Calculations on As2 Ca1 Cu4 (space group R-3m) (applied [0001]–[1-100] shear of +6.75%) with BEEF-vdW yield a density of states within about 0.2 eV of the Fermi level of 0.167 states/eV per atom, an energy relative to the unstrained cell of 4.639 meV/atom and a shear stress of 1.353 GPa.
With PBEsol, we obtain for Hf1 In1 Ir2 (space group I4/mmm) a volume of 16.6 Å³/atom.
With PBEsol+SOC, we obtain for MnCu4In (space group F-43m) (+3% uniaxial strain along [110]) a magnetic moment of 0.67 μB/atom.
Calculations on Mo1 Re1 V2 (space group F-43m) (at the lattice parameters of V$_2$MoCr) with WC yield a density of states within about 0.2 eV of the Fermi level of 0.467 states/eV per atom and a mean Fermi velocity of 6.002 10⁵ m/s.
Calculations on In2 O6 Zn3 (space group R3m) (+1.5% (0001) biaxial strain) with PBEsol (remark: without LO-TO splitting) yield a highest zone-center phonon of 654 cm-1.
With HSE06+D3(BJ), we obtain for Ga2 In1 Se2 Te1 (space group P3m1) (+2.4% (0001) biaxial strain) a calculated smallest direct gap of 0.459 eV, an energy relative to the unstrained cell of 9.371 meV/atom and a mean in-plane stress, positive in tension of 2.244 GPa.
Calculations on silver gallate (space group I-42d) (ε_[110] = -1.2%, uniaxial) with r²SCAN yield a volume of 13.5 Å³/atom. Experimentally, unstrained AgGaO2 (Pna21) has a volume of 13.59 Å³/atom (293 K, diffraction).
With r²SCAN, we obtain for Ga1 Si5 (space group P-6m2) a volume of 14.5 Å³/atom.
Calculations on Ba1 Cu1 Sn1 (space group P4/nmm) with r²SCAN yield a density of 6.115 g/cm³, a mean distance to the nearest neighbour of 2.937 Å, a lattice constant a of 4.746 Å, a lattice constant c of 7.705 Å and a mean distance from the Ba site to its 10 nearest neighbours of 3.539 Å.
Calculations on Co2 Sc1 Sn1 (space group Fm-3m) (at 15 GPa) with r²SCAN (remark: without LO-TO splitting) yield a highest zone-center phonon of 303 cm-1.
Calculations on Nb3W2Mo (space group P2/m) (+2.25% uniaxial strain along [001], other dimensions held) with r²SCAN yield a mean distance to the nearest neighbour of 2.758 Å, a shortest distance from W to its first shell of neighbours of 2.717 Å and a longest distance from W to its first shell of neighbours of 3.334 Å.
Calculations on Ga1 Mg1 Pt2 (space group I4/mmm) with PET-OMat-S (machine-learned potential) yield a formation energy of -0.74 eV/atom.
Calculations on HgSn4SeTe4 (space group I4mm) with r²SCAN yield a formation energy of -0.24 eV/atom.
With r2SCAN+D3(BJ), we obtain for At2 F1 La1 (space group R3m) a volume of 33.0 Å³/atom.
Calculations on As7 Ga5 In2 (space group R3m) with AM05 (remark: doubtful: it includes the strain energy of another functional's geometry) yield a formation energy of -0.27 eV/atom.
Calculations on Ir1 Li1 Ni1 Zr1 (space group F-43m) with HSE06 yield a density of states within about 0.2 eV of the Fermi level of 0.209 states/eV per atom, a mean Fermi velocity of 4.173 10⁵ m/s, an elastic constant C11 of 146.8 GPa, an elastic constant C12 of 148.8 GPa and an elastic constant C44 of 58.94 GPa.